DFT results

In experiments on TmFeO3 (Pnma), a = 5.576, b = 7.584, c = 5.251 Å (diffraction, on the paper's own axes). According to r2SCAN0, orthorhombic perovskite thulium orthoferrite has a unit-cell parameter a of 5.520 Å, a cell length b of 7.526 Å and a unit-cell edge length c of 5.183 Å.

At the GGA-PBEsol level, barium pentatitanate in P2$_{1}$/c shows a unit-cell parameter a of 7.513 Å, a cell length b of 14.024 Å, a unit-cell edge length c of 9.895 Å and a lattice parameter β of 130.30 deg.

According to GGA-PBE, L12 PdAu3 in Pm-3m has a unit-cell parameter a of 4.100 Å.

In experiments on TaPd3 (I4/mmm), a = 3.88, c = 7.978 Å (diffraction). At the LAK level, D022 TaPd$_{3}$ shows a unit-cell parameter a of 3.964 Å and a unit-cell edge length c of 8.141 Å.

In experiments on CsYZnSe3 (Cmcm), a = 4.141, b = 15.815, c = 10.928 Å (153 K, diffraction, on the paper's own axes). At the vdW-DF3-opt2 level, CsYZnSe$_{3}$ in Cmcm shows a unit-cell parameter a of 4.129 Å, a cell length b of 15.726 Å and a unit-cell edge length c of 10.873 Å.

As measured, OsO2 (P42/mnm) has a = 4.51, c = 3.19 Å (tetragonal). At the MS2 level, rutile osmium dioxide shows a unit-cell parameter a of 4.458 Å and a unit-cell edge length c of 3.199 Å.

In the lab, InNbO4 (P2/c) shows a = 4.836, b = 5.771, c = 5.144 Å (powder X-ray diffraction, on the paper's own axes). According to r2SCAN0, InNbO4 in P2/c has a unit-cell parameter a of 4.827 Å, a cell length b of 5.749 Å, a unit-cell edge length c of 5.118 Å and a lattice parameter β of 91.09 deg.

When SmBiW2O9 (Pnma) is measured, a = 32.38, b = 5.664, c = 3.996 Å (293 K, diffraction, on the paper's own axes). According to r2SCAN+D3, SmBiW$_{2}$O$_{9}$ in Pnma has a unit-cell parameter a of 32.334 Å, a cell length b of 5.651 Å and a unit-cell edge length c of 3.992 Å.

Measurements on Sn4As3 (R-3m) find a = 4.087, c = 36.045 Å (X-ray diffraction). According to DFT-LDA, Sn$_{4}$As$_{3}$ in R-3m has a unit-cell parameter a of 4.051 Å and a unit-cell edge length c of 35.523 Å.

In experiments on MnGeO3 (Pbca), a = 5.437, b = 19.245, c = 9.228 Å (diffraction, on the paper's own axes). At the GGA-PBEsol level, orthopyroxene manganese metagermanate shows a unit-cell parameter a of 5.446 Å, a cell length b of 19.236 Å and a unit-cell edge length c of 9.233 Å.

When CrSb2 (Pnnm) is measured, a = 6.034, b = 6.866, c = 3.266 Å (polycrystal, X-ray diffraction, on the paper's own axes). According to r2SCAN+rVV10, marcasite chromium diantimonide has a unit-cell parameter a of 6.056 Å, a cell length b of 6.917 Å and a unit-cell edge length c of 3.303 Å.

As measured, OsP2 (Pnnm) has a = 5.084, b = 5.874, c = 2.904 Å (single crystal, 120 K, single-crystal X-ray diffraction, on the paper's own axes). According to r²SCAN, marcasite-type OsP2 in Pnnm has a unit-cell parameter a of 5.107 Å, a cell length b of 5.914 Å and a unit-cell edge length c of 2.944 Å.